First-principles data

Crystal & Space group & Case & Theory & Remark & Mean atomic volume [Å^3/atom] & expt. \\
\hline
trigonal Cd₂AsCl & P3m1, no. 156 & - & AM05 & - & 29.4 & - \\
SnGe2 & C2/m & - & GFN1-xTB (tight binding) & - & 26.7 & - \\
AuSn8Sb & C222 & -0.8% biaxial strain in the (001) plane & r2SCAN & - & 27.4 & - \\
orthorhombic cadmium indium selenide & Fmm2, no. 42 & - & PBE & - & 30.1 & - \\
tetragonal YNi₂Si₂ & I4/mmm, no. 139 & - & PBEsol & - & 14.6 & volume = 14.97 Å³/atom (diffraction) \\
rhombohedral BaSrHfZrO₆ & R-3m, no. 166 & uniaxially strained by -2% along [1-100] & PBEsol & - & 14.1 & - \\
rhombohedral ZrRuN₂ & R-3m, no. 166 & +1% biaxial strain parallel to (0001) & PET-OMAD-S+D3(BJ) (machine-learned potential) & - & 10.3 & - \\
WMoSeTe3 & P3m1 & - & rev-vdW-DF2 & - & 24.1 & - \\
MgSnO2 & Imma & +1.5% uniaxial strain along [010] & LDA & - & 16.1 & - \\
HfZr2SnO8 & Amm2 & - & PBEsol & - & 11.2 & - \\
monoclinic zinc metasilicate & C2/m, no. 12 & uniaxially strained by +3% along [010] & rigid-ion Morse (force field) & doubtful: it relaxed to a cell whose proportions differ from the given one's by over 8% & 10.8 & unstrained ZnSiO3 (C2/c): volume = 11.05 Å³/atom (diffraction) \\
hexagonal tantalum phosphide & P-6m2, no. 187 & - & RPBE & - & 16.1 & - \\
orthorhombic Ga₃AlAs₃Sb & Amm2, no. 38 & - & r2SCAN & - & 24.3 & - \\
rhombohedral silver chromite & R3m, no. 160 & - & PBEsol & not the ground state & 11.4 & AgCrO2 (R-3m): volume = 11.90 Å³/atom (diffraction) \\
trigonal MgAl₂CGe & P3m1, no. 156 & - & PBE & - & 15.8 & - \\
cubic Au₂PdAg & F-43m, no. 216 & - & PBEsol & - & 16.3 & - \\
monoclinic Sr₂Ga₃Al₅ & P2, no. 3 & - & PET-OMat-S (machine-learned potential) & - & 22.0 & - \\
rhombohedral RuCo & R-3m, no. 166 & - & PBE & - & 12.5 & - \\
CdHgSe2 & P3m1 & - & r2SCAN & - & 29.3 & - \\
monoclinic Na₂MgGeO₄ & C2/m, no. 12 & +1.5% biaxial strain parallel to (001) & PBEsol & - & 10.5 & - \\
ZrGeO4 & I-4m2 & +3% biaxial strain in the (110) plane & rigid-ion Morse (force field) & doubtful: it relaxed to a cell whose proportions differ from the given one's by over 8% & 12.7 & unstrained ZrGeO4 (I41/a): volume = 10.41 Å³/atom (diffraction) \\
Hg4S2SeTe & P3m1 & P3m1 order with 10% unlike pairs & PET-OMat-S+D3(BJ) (machine-learned potential) & - & 29.0 & - \\
monoclinic Sn₂Si₃Ge₅ & C2, no. 5 & - & PBEsol & - & 23.8 & - \\
tetragonal mercurous fluoride & I4/mmm, no. 139 & - & r2SCAN+D3(BJ) & - & 18.0 & volume = 18.25 Å³/atom (diffraction) \\
monoclinic Hg₆S₅Se & C2/m, no. 12 & - & PBE & - & 22.2 & - \\
orthorhombic TaReSn₂S₈ & Pmm2, no. 25 & - & LDA & doubtful: it relaxed to a cell whose proportions differ from the given one's by over 8% & 19.7 & - \\
tetragonal Cu₂SiO₄ & I4₁/amd, no. 141 & +2.4% biaxial strain parallel to (001) & PBE & - & 11.2 & - \\
tetragonal Nb₂Se₅ & I4/mmm, no. 139 & P = 1 GPa & PBE & - & 39.1 & - \\
CuAu-ordered InGaP₂ & - & -1% biaxial strain parallel to (001) & PET-OMat-S (machine-learned potential) & - & 23.3 & - \\
tetragonal Na₂CaNI & P4/mmm, no. 123 & uniaxially strained by -1.5% along [100] & PET-OMat-S (machine-learned potential) & - & 23.2 & - \\
baddeleyite-type TiO2 & P21/c & - & PBE & - & 10.0 & volume = 8.68 Å³/atom (diffraction) \\
trigonal Ti₂Si₃C₅ & P3m1, no. 156 & - & MACE-MPA-0 (machine-learned potential) & - & 11.6 & - \\